DFT results

Within SevenNet-0 (machine-learned potential), a La-on-Ca substitution (La_Ca) (4-fold site) in HfCaO3 (Cmcm) (1 in 8) is found to have a ΔE_sub of 0.16 eV.
A sheet of ZnPS3 (R-3) (1 layer) was studied in rVV10, where its formation enthalpy equals -0.45 eV/atom.
AuNi2Pt3 (P4/mmm) was studied in v2-sregTM, where its calculated VBM–CBM gap equals 0.00 eV.
CdFrP (P4/nmm) was studied in PBEsol, where its lowest zone-center optical phonon frequency (negative if imaginary) equals 44.08 1/cm.
A C-on-N substitution (C_N) (site 2 of 3) in Ca3N2 (C2/m) (1 in 12) was studied in PBEsol, where its net spin magnetic moment per cell equals 1 μ_B.
L21 InAg2Y was studied in PBEsol, where its volume per atom equals 20.3 A^3/atom. In the lab, it shows a volume of 20.66 Å³/atom (diffraction).
Au substituting for Cu in PtAgCu2 (I4/mmm) (1 in 16) was studied in HSE06, where its density of states within about 0.4 eV of the Fermi energy equals 0.215 states/eV per atom.
Al3Ga2InSb4P2 (P1) was studied in PET-OMAD-S+D3(BJ) (machine-learned potential), where its volume per atom equals 25.5 A^3/atom.
a (11-20)-oriented MnScCsBr6 surface (P312) (3.4 Å film) was studied in r2SCAN, where its E_vac − E_VBM equals 6.07 eV.
Within r2SCAN+SOC, a N-on-S substitution (N_S) in a sheet of TaS2 (4.17% N) is found to have a density of states within about 0.4 eV of the Fermi energy of 0.302 states/eV per atom.
Within HSE06, Li substituting for V in scheelite-type YVO4 (I41/a) (1 in 8) is found to have a ΔE_sub of 10.50 eV.
Within PBEsol, Bi2SnBa2 (P4/mbm) is found to have a formation enthalpy of -0.74 eV/atom.
GdSi (Pnma) was studied in PBEsol, where its volume per atom equals 21.5 A^3/atom. Experimentally, it has a volume of 22.12 Å³/atom (diffraction).
The (100) surface of BaBiS2F (P4/nmm) (10.3 Å film) was studied in HSE06, where its E_vac − E_VBM equals 4.74 eV.
Within r2SCAN+SOC, the (110) surface of IrPdCuGa (F-43m) (4.2 Å film) is found to have a density of states within about 0.2 eV of the Fermi energy of 0.735 states/eV per atom.
Within r2SCAN, a Te-on-P substitution (Te_P) in CoTa4P (I422) (1 in 4) is found to have a ΔE_sub of 3.59 eV.
Within optB88-vdW, a neutral F interstitial in Pb8S3Se3Te2 (Pm) (32-atom cell, from the pure elements) (remark: doubtful: it includes the strain energy of another functional's geometry) is found to have an E_f of -2.19 eV.
a (100)-oriented GaLa5Se4 surface (I4/m) (14.4 Å film) was studied in HSE06 (remark: doubtful: it includes the strain energy of another functional's geometry), where its surface energy γ equals 0.85 J m⁻².
The (010) surface of NaO (Immm) (9.7 Å film) was studied in HSE06, where its calculated smallest valence-to-conduction band gap at the same k-point equals 3.021 eV.
In2Ag2S3O (Pm) was studied in SevenNet-l3i5 (machine-learned potential), where its Hill shear modulus equals 16.51 GPa, its E_VRH equals 42.78 GPa, its max. Γ phonon freq. (computed cell) equals 458.5 1/cm, its Poisson's ratio (Voigt–Reuss–Hill average) equals 0.296, its polycrystalline longitudinal sound velocity equals 3.209 km s⁻¹ and its transverse sound velocity vt of the polycrystalline aggregate equals 1.728 km s⁻¹.
Within PBEsol, a (010)-oriented CuHf2Ge surface (P21/m) (11.2 Å film) is found to have a mean NN distance of 2.536 Å, a z_max − z_min of the slab's atomic positions of 9.747 Å and a smallest interatomic separation of 2.393 Å.
Within LDA, Cs2MgBr4 (I4/mmm) (remark: without LO-TO splitting) is found to have a maximum zone-center phonon frequency (no LO-TO splitting) of 230 1/cm.
PdCoZr4 (P4/mcc) was studied in HSE06 (remark: doubtful: it includes the strain energy of another functional's geometry), where its formation enthalpy equals -0.29 eV/atom.
Within LDA, a sheet of ScBiTe3 (R3m) (1 layer) is found to have a formation enthalpy of -0.27 eV/atom.